Computed values

DFT-PBE predicts that Na4SnO3 (space group #2) has an average volume per atom of 18.0 Å^3/atom.
DFT-HSE06 predicts that CsVF3 (space group R-3m) has a calculated band gap of 3.99 eV.
DFT-HSE06 gives calcium hydrosulfide (space group #164) a calculated band gap of 4.54 eV.
r2SCANh predicts that CaC2-type barium carbide has a net magnetization of 0.00 Bohr magnetons per atom.
DFT-PBE gives Mn2ReN3 (space group #194) a ρ_calc of 9.06 g cm⁻³, a signed distance to the hull of all other phases (positive above) of 53 meV/atom, an atomization energy per atom of 5.40 eV/atom and an electronic density of states at the Fermi level N(EF) of 0.07 per eV per atom.
DFT-r2SCAN gives BaMgAsF (space group #129) a net magnetization of 0.00 Bohr magnetons per atom.
In the lab, VF4 (P21/c) shows a volume of 12.83 Å³/atom (diffraction). r2SCAN+U+rVV10 predicts that vanadium tetrafluoride (space group #43) has an average volume per atom of 12.0 Å^3/atom.
DFT-PBE predicts that SrBeN3 (space group P4/mbm) has a formation energy of -0.63 eV/atom.